DFT results

r²SCAN+rVV10 gives the (01-12) facet of Sm2Mg2NiCuBi4 (No. 156) a surface energy per unit area of 0.63 J/m². band alignment (HSE06, as a correction to r²SCAN+rVV10) predicts that the (10-14) facet of (NH4)2ThW6(S2)6(S6)S2Br14 (No. 148) (against: water) has a HSE06 driving force for photocatalytic H₂ evolution at pH 7 of 1.11 eV, an E(O₂/H₂O) − EV (HSE06, pH 7) of 0.75 eV and a min(HER margin, OER margin) at pH = 7 (HSE06, most stable surface) of 0.75 eV. DFT-HSE06 gives TlLaS2 (No. 166) a calculated band gap of 2.58 eV. DFT-r2SCAN gives the (001) surface of MgPdTeO6 (Pnc2) (remark: may be polar) a surface energy per unit area of 1.59 J/m². DFT-r2SCAN gives the (001) surface of CaY3CuAu3Si4 (Cmcm) a surface energy per unit area of 1.42 J/m². r²SCAN+rVV10 predicts that CaMgSnS4 (P2/m) has a formation enthalpy of -1.42 eV per atom. DFT-r2SCAN gives the (01-12) facet of Rb2ZnSiH6 (No. 166) a surface energy per unit area of 0.09 J/m². DFT-r2SCAN gives α-molybdic oxide (No. 62) a mean atomic volume of 13.0 Å³ per atom. Measurements on it find a volume of 12.68 Å³/atom (diffraction). DFT-r2SCAN gives BaRh4Ir4Ga6Bi2 (No. 123) a formation enthalpy of -0.54 eV per atom. DFT-r2SCAN predicts that Mg11HgB18O39 (No. 156) has a calculated band gap of 3.98 eV. DFT-HSE06 predicts that Ba4La(BO3)3Te (C2221) has a calculated minimum direct band gap of 4.37 eV. DFT-r2SCAN gives the (11-23) facet of K3B6O10Br (No. 160) (remark: perhaps lowered by a distortion) a surface energy per unit area of 0.84 J/m². DFT-r2SCAN predicts that Ta2Si3As (P21/m) has a net spin moment of 0.00 μ_B/atom. DFT-r2SCAN gives the (100) facet of LiSr4SiS4 (No. 50) a surface energy per unit area of 0.47 J/m². DFT-r2SCAN gives Hf19Os25Ga11 (Fmm2) a formation enthalpy of -0.61 eV per atom. DFT-r2SCAN predicts that ThFeSn (No. 216) has a net spin moment of 0.00 μ_B/atom. r²SCAN+rVV10 predicts that InGaAs2 (I-42d) has a ρ of 5.52 g/cm3, a decomposition energy (negative if stable) of 8 meV per atom and a cohesion energy of 3.34 eV per atom. RPBE gives the (001) surface of Ta24InSe7 (P4mm) (slab: large) (remark: relaxed again to a c axis 21% longer than its try's) a DFT (RPBE) adsorption energy for H* of 0.11 eV, a DFT (RPBE) adsorption energy for N* of -1.42 eV and a RPBE adsorption energy of H relative to that of N of 1.53 eV. DFT-r2SCAN predicts that HfNi3 (No. 139) has an average energy of a set of vacancies of 1.79 eV. DFT-r2SCAN predicts that Ti4Co2Ge3 (Amm2) has a maximum local magnetic moment of 1.48 μB, a magnetisation μ0M of 0.00 T, an absolute DOS spin polarization at EF of 0.00 % and a lowest energy among non-FM spin configurations, referenced to FM of -16 meV per magnetic atom. DFT-r2SCAN gives YCu3Al4O12 (No. 204) a bulk elastic modulus of 234 GPa. HSE06 with spin-orbit coupling gives BeSiP2 (No. 33) an Eg,dir − Eg (HSE06+SOC) of 0.20 eV and a HSE06 energy gap without minus with spin-orbit interaction of 0.02 eV. r²SCAN+rVV10 predicts that Na6BiS2 (No. 164) has a shear modulus of 10 GPa and a modulus of elasticity of 26 GPa. DFT-r2SCAN predicts that Heusler Ru2TiAl (No. 225) has a bulk elastic modulus of 227 GPa. DFT-r2SCAN predicts that Mn3CdB (No. 221) has a formation enthalpy of -0.06 eV per atom. r²SCAN+rVV10 gives AlSbO3 (No. 182) a formation enthalpy of -2.41 eV per atom. DFT-r2SCAN predicts that CsHf2N3 (P-3m1) has a bulk elastic modulus of 140 GPa. r²SCAN+rVV10 predicts that Tl2TiO5 (No. 62) has an electron Fröhlich coupling constant α of 0.93, an electron Fröhlich polaron binding energy E_pol of 59.8 meV, an effective mass of the large electron polaron of 0.302 m_e, a zero-frequency permittivity ε(0) used in polaron modelling of 30.8 and an average LO phonon energy of 63 meV. DFT-r2SCAN predicts that CaTh4(AsO4)6 (No. 1) has a ρ of 5.67 g/cm3, a decomposition energy (negative if stable) of 2 meV per atom and a cohesion energy of 5.66 eV per atom. DFT-HSE06 predicts that La4O5Te (No. 164) has a calculated minimum direct band gap of 2.02 eV and a calculated band gap in the presence of spin-orbit coupling of 1.73 eV. DFT-r2SCAN predicts that Ra4TiO6 (No. 63) has a weighted surface energy of the Wulff shape of 0.47 J/m², a relative area of the most exposed facet family in the Wulff construction of 48 %, a particle flatness (Wulff model) of 1.64, a particle elongation (Gibbs–Wulff construction) of 1.09, a Wulff crystal sphericity of 0.82 and a formation energy ΔEf for a 5 nm crystallite of -2.831 eV per atom. DFT-r2SCAN gives Fe2Co2GaTe (No. 174) a bulk elastic modulus of 63 GPa.